Computed values

r²SCAN-L gives Zn$_2$CdSe$_2$Te [Cmc2$_1$, orthorhombic] a volume of 26.6 Å³ per atom.

SCAN predicts that Nowotny–Juza lithium zinc nitride (-1% strain applied along the [111] axis) has a volume of 9.5 Å³ per atom. Experiment gives unstrained LiZnN (F-43m) a volume of 9.67 Å³/atom (diffraction).

DFT (PBEsol) predicts that CaFe$_2$Si$_2$ [I4/mmm, tetragonal] (-2% strain applied along the [100] axis) has a magnetic moment of 0.30 μB per atom.

hybrid DFT (HSE06) gives V2NP [P63/mmc] a calculated band gap of 0.00 eV.

MACE-MPA-0 (machine-learned potential) gives NiSi2 [Fm-3m] (+3% uniaxial strain along [110]) a volume of 13.6 Å³ per atom. In the lab, unstrained NiSi2 (Fm-3m) shows a volume of 13.17 Å³/atom (diffraction).

DFT (LDA) predicts that HfNb$_2$S$_6$ [P$\bar{3}$1m, trigonal] has a volume of 18.3 Å³ per atom.

TM predicts that LuNbN$_2$ [P6$_3$/mmc, hexagonal] has a volume of 11.6 Å³ per atom.

DFT (PBEsol) predicts that Ga$_6$AlAsSb$_6$ [Imm2, orthorhombic] has a volume of 27.7 Å³ per atom.

DFT (PBEsol) gives Sc$_2$ZnSnN$_4$ [Pm, monoclinic] an elastic Debye temperature of 431.1 K.

r²SCAN+SOC predicts that NbTa$_2$Mo$_3$ [Amm2, orthorhombic] has a density of states within about 0.2 eV of the Fermi level of 0.646 states/eV per atom.

PET-OMAD-S (machine-learned potential) predicts that Zn$_4$S$_3$Te [R3m, rhombohedral] has a formation energy of -0.67 eV per atom.

r²SCAN+D3(BJ) gives ScHBrI [P6$_3$mc, hexagonal] a lowest optical phonon at the zone centre (negative if imaginary) of 17.12 cm⁻¹.

rev-vdW-DF2 gives Li$_3$BiSe$_3$S [Cm, monoclinic] a formation energy of -0.73 eV per atom.

HISS+SOC predicts that Mg$_2$Hg$_2$ZnS$_5$ [R3m, rhombohedral] has a calculated band gap of 1.93 eV.

DFT (r2SCAN) predicts that Cu$_2$HgGeSe$_2$Te$_2$ [Fmm2, orthorhombic] ((010) in-plane biaxial strain of -1.6%) has a lattice constant a of 8.343 Å, a lattice constant b of 8.621 Å, a lattice constant c of 11.31 Å, a density of 6.644 g/cm³, a mean distance to the nearest neighbour of 2.488 Å and a shortest distance from Te to its first shell of neighbours of 2.535 Å.

DFT (PBEsol) predicts that wurtzite BeO [P63mc] has a lowest optical phonon at the zone centre (negative if imaginary) of 323.7 cm⁻¹, a mean lattice thermal conductivity at 300 K of 367.3 W/(m K), a lattice thermal conductivity across the c axis at 300 K of 368.9 W/(m K), a lattice thermal conductivity along the c axis at 300 K of 364.1 W/(m K) and a mean lattice thermal conductivity at 300 K with a single isotope of each element of 375.1 W/(m K). Experiment gives BeO (P63mc) a thermal conductivity of 250 W/(m K) (wurtzite, ceramic), a thermal conductivity of 370 W/(m K) (bromellite, in the basal plane) and a thermal conductivity of 272 W/(m K) (300 K, 99.5% BeO).